Rb2UBr6 [Fm-3m, cubic] by rVV10+U (remark: doubtful) → mean density of states in a window of roughly ±0.2 eV centred on EF 0.917 states/eV per atom, DOS spin polarization near EF 100 %
CoSn4 [P4/nbm, tetragonal], (001) biaxial strain, ε∥ = +1%, ε⊥ = 0 by HISS (remark: doubtful: the cells may differ in a second way, such as a distortion that only some of them made, so their differences needn't come from the stated change) → mean density of states in a window of roughly ±0.2 eV centred on EF 0.230 states/eV per atom, energy difference ΔE with respect to the unstrained lattice 0.193 meV/atom, average in-plane stress (tensile positive) 2.224 GPa
PdAu3Sn6 [P3m1, trigonal], (0001) biaxial strain, ε∥ = -2.4%, ε⊥ = 0 by TASK (remark: doubtful: the average over energy may be far from the value at the Fermi level itself, and can even change the other way) → mean density of states in a window of roughly ±0.2 eV centred on EF 0.354 states/eV per atom
MnFeB8 [P2/m, monoclinic] by GGA-PBEsol → mean density of states in a window of roughly ±0.2 eV centred on EF 0.198 states/eV per atom, DOS spin polarization near EF -9.94 %, shear modulus (VRH average) 229.0 GPa, isotropic Young's modulus in the Voigt–Reuss–Hill (VRH) scheme 543.7 GPa, largest atomic spin magnetic moment 0.501 μ_B, ν (Hill average) 0.187
PdNiInSn [P4mm, tetragonal] by LAK → mean density of states in a window of roughly ±0.2 eV centred on EF 0.360 states/eV per atom, mean Fermi speed 6.816 10⁵ m/s
Ba2PtFeZn6 [Fm-3m, cubic], P = 8 GPa by MGGAC → mean density of states in a window of roughly ±0.2 eV centred on EF 0.440 states/eV per atom
Ni3SbI3 [Pm, monoclinic] by LAK → mean density of states in a window of roughly ±0.2 eV centred on EF 0.928 states/eV per atom
AgCu5 [P-62m, hexagonal] by TM → mean density of states in a window of roughly ±0.2 eV centred on EF 0.312 states/eV per atom
inverse Heusler Ti2FeGa [F-43m, cubic], uniaxial strain ε = -1.2% along [111] by vdW-DF-C09 → mean density of states in a window of roughly ±0.2 eV centred on EF 1.647 states/eV per atom, mean Fermi speed 1.499 10⁵ m/s
BaMgNi5P2 [P4/mmm, tetragonal], +1% axial strain along [110] at fixed cross-section by r²SCAN → mean density of states in a window of roughly ±0.2 eV centred on EF 0.631 states/eV per atom, energy difference ΔE with respect to the unstrained lattice 0.384 meV/atom, σ (uniaxial, tension positive) 0.934 GPa
Fe3Pt [Pm-3n], spins parallel by GGA-PBEsol → mean density of states in a window of roughly ±0.2 eV centred on EF 0.951 states/eV per atom, DOS spin polarization near EF -53.04 %, largest atomic spin magnetic moment 2.660 μ_B; vs experiment: Fe3Pt (ordered fcc, Pm-3m): ordered moment = 2.7 μB (for Fe)
ordered Sn0.5Ge2.5Pb [Pmm2, orthorhombic], -2.25% axial strain along [001] at fixed cross-section by HSE → mean density of states in a window of roughly ±0.2 eV centred on EF 0.075 states/eV per atom
Y3GeN [Pm-3m, cubic] by PBEsol+SOC → mean density of states in a window of roughly ±0.2 eV centred on EF 0.554 states/eV per atom
Ti2CSn MAX phase [P63/mmc] by vdW-DF-cx → mean density of states in a window of roughly ±0.2 eV centred on EF 0.469 states/eV per atom
Ti2Zr2CN3 [R-3m, rhombohedral] by GGA-PBEsol → mean density of states in a window of roughly ±0.2 eV centred on EF 0.335 states/eV per atom
AuAgCu2In2 [P3m1, trigonal] by OFR2 → mean density of states in a window of roughly ±0.2 eV centred on EF 0.240 states/eV per atom
Ti5In4 [I4/mmm, tetragonal] by SCAN+rVV10 → mean density of states in a window of roughly ±0.2 eV centred on EF 0.630 states/eV per atom
NiO2 [I4_1/amd, tetragonal] by rVV10+SOC → mean density of states in a window of roughly ±0.2 eV centred on EF 0.692 states/eV per atom
MgCuSTe [P4/mmm, tetragonal] by r²SCAN → mean density of states in a window of roughly ±0.2 eV centred on EF 0.413 states/eV per atom, mean Fermi speed 4.965 10⁵ m/s
Sc3Cu [Cmcm, orthorhombic] by r²SCAN → mean density of states in a window of roughly ±0.2 eV centred on EF 1.387 states/eV per atom
TaSn [I4/mmm, tetragonal] by GGA-PBEsol → mean density of states in a window of roughly ±0.2 eV centred on EF 0.759 states/eV per atom, mean Fermi speed 4.054 10⁵ m/s
PdSn [Pnma, orthorhombic] by r²SCAN → mean density of states in a window of roughly ±0.2 eV centred on EF 0.231 states/eV per atom
La2NiVO6 [R-3, rhombohedral] by PBEsol+SOC → mean density of states in a window of roughly ±0.2 eV centred on EF 0.505 states/eV per atom, largest atomic spin magnetic moment 1.379 μ_B, maximum on-site orbital magnetic moment (absolute value) 0.125 μ_B
Ti2MoPd [P4/mmm, tetragonal] by GGA-PBEsol → mean density of states in a window of roughly ±0.2 eV centred on EF 0.683 states/eV per atom, mean Fermi speed 3.249 10⁵ m/s, shear modulus (VRH average) 52.23 GPa, isotropic Young's modulus in the Voigt–Reuss–Hill (VRH) scheme 142.8 GPa, elastic stiffness coefficient c13 119.2 GPa, elastic stiffness coefficient c33 284.9 GPa
AsSe2 [R-3m] by DFT-LDA → mean density of states in a window of roughly ±0.2 eV centred on EF 0.543 states/eV per atom
AlB2-type CrB2, biaxially strained by +3% in the (0001) plane by BEEF-vdW → mean density of states in a window of roughly ±0.2 eV centred on EF 0.748 states/eV per atom, mean Fermi speed 2.716 10⁵ m/s, DOS spin polarization near EF 57.36 %, largest atomic spin magnetic moment 1.653 μ_B; vs experiment: CrB2 (P6/mmm): ordered moment = 0.5 μB (for Cr, in a cycloidal order, by neutron scattering, on a very thin sample)
Hf2CrMn [Fm-3m, cubic], uniaxial strain ε = -2% along [111] by GGA-PBEsol → mean density of states in a window of roughly ±0.2 eV centred on EF 1.125 states/eV per atom, mean Fermi speed 3.398 10⁵ m/s, DOS spin polarization near EF -67.89 %, largest atomic spin magnetic moment 1.688 μ_B, energy difference ΔE with respect to the unstrained lattice 3.315 meV/atom, σ (uniaxial, tension positive) -3.222 GPa
TiV3Pb2Ge2 [P3m1, trigonal] by DFT-LDA → mean density of states in a window of roughly ±0.2 eV centred on EF 0.687 states/eV per atom, largest atomic spin magnetic moment 0.000 μ_B
Ag2S3 [R-3m, rhombohedral] by optPBE-vdW → mean density of states in a window of roughly ±0.2 eV centred on EF 0.527 states/eV per atom
Nb5MoCo4 [P4/mmm, tetragonal], biaxially strained by -0.5% in the (001) plane by GGA-PBEsol → mean density of states in a window of roughly ±0.2 eV centred on EF 1.139 states/eV per atom, energy difference ΔE with respect to the unstrained lattice 1.065 meV/atom, average in-plane stress (tensile positive) -1.943 GPa
Hf [Im-3m] by LAK → mean density of states in a window of roughly ±0.2 eV centred on EF 2.062 states/eV per atom, mean Fermi speed 3.593 10⁵ m/s
NaSnSb [P6_3mc, hexagonal], at the lattice parameters of NaGeSb by GGA-PBEsol → mean density of states in a window of roughly ±0.2 eV centred on EF 0.108 states/eV per atom